{"compound": "BaBr2F", "space_group": "Cmce, no. 64", "method": "r2SCAN+rVV10", "net magnetic moment μ [Bohr magnetons per atom]": 0.00}
{"compound": "CaCu2Al3", "space_group": "P6/mmm, no. 191", "method": "r²SCAN", "net magnetic moment μ [Bohr magnetons per atom]": 0.00}
{"compound": "HfHg", "space_group": "P4/mmm, no. 123", "method": "r²SCAN", "maximum magnetic moment on an individual atom [Bohr magnetons]": 0.41, "μ0M [T]": 0.18, "magnitude of the spin polarisation P at the Fermi energy [%]": 22, "energy change from FM to the most stable non-FM ordering [meV per magnetic atom]": 6}
{"compound": "PbBi2Se4", "space_group": "R-3m, no. 166", "method": "r2SCAN+rVV10", "average volume per atom [Å³/atom]": 29.0}
{"compound": "NaCuS", "space_group": "Cmcm, no. 63", "method": "an independent-particle absorption spectrum (r2SCAN+rVV10, shifted to HSE06's gap)", "remark": "by direct transitions alone, 0.73 eV above the indirect gap", "E(α = 1 μm⁻¹) [eV]": 3.40}
{"compound": "Y5Os4Si14", "space_group": "P2_1/c, no. 14", "method": "r²SCAN", "net magnetic moment μ [Bohr magnetons per atom]": 0.00}
{"compound": "Lu4C3", "space_group": "I-43d, no. 220", "system": "temperature: 600, bands: hse06, carriers: electrons, doping: 19", "method": "strained cells' stresses (r2SCAN)", "longitudinal elastic modulus (AMSET input) [GPa]": 157}
{"compound": "AgHg2Te2I", "space_group": "Cm, no. 8", "method": "HSE06+D3", "average volume per atom [Å³/atom]": 33.8}
{"compound": "ordered Cs0.5Li0.5N3", "space_group": "Cmcm, no. 63", "method": "G0W0@r2SCAN (with r2SCAN's spin-orbit coupling added)", "calculated minimum direct band gap (G0W0+SOC) [eV]": 6.87, "calculated difference between the direct and fundamental band gaps (G0W0+SOC) [eV]": 0.06}
{"compound": "scheelite ZrGeO4", "method": "r²SCAN", "remark": "without LO-TO splitting", "highest optical phonon frequency at Γ [cm^-1]": 794, "experimental value": "highest zone-centre phonon = 802 cm⁻¹ (powder, Raman spectroscopy)"}
{"compound": "SbBO3", "space_group": "P2_1, no. 4", "system": "gap: HSE06, wavelength: 589, thickness: 500", "method": "r2SCAN with independent particles and HSE06's gap, at 589 nm", "real part of the refractive index at 589 nm (provided the direct gap exceeds the photon energy)": 1.96, "refractive-index anisotropy Δn at 589 nm (when below the direct energy gap)": 0.221}
{"compound": "Pd2PtSe2Br2", "space_group": "Immm, no. 71", "method": "r2SCAN+rVV10", "formation energy [eV atom⁻¹]": -0.37}
{"compound": "RbBiSbF7", "space_group": "P2_1, no. 4", "method": "r²SCAN", "formation energy [eV atom⁻¹]": -2.65}
{"compound": "fluorite-type SrCl2", "space_group": "Fm-3m, no. 225", "method": "r²SCAN", "net magnetic moment μ [Bohr magnetons per atom]": 0.00}
{"compound": "Sc2UO5F2", "space_group": "Cmmm, no. 65", "method": "r²SCAN", "formation energy [eV atom⁻¹]": -3.70}
{"compound": "BaCdS2", "space_group": "Pnma", "method": "HSE06+D3", "calculated Eg^dir [eV]": 2.72, "mass density [g/cm3]": 5.13, "formation energy with respect to competing phases [meV/atom]": 9}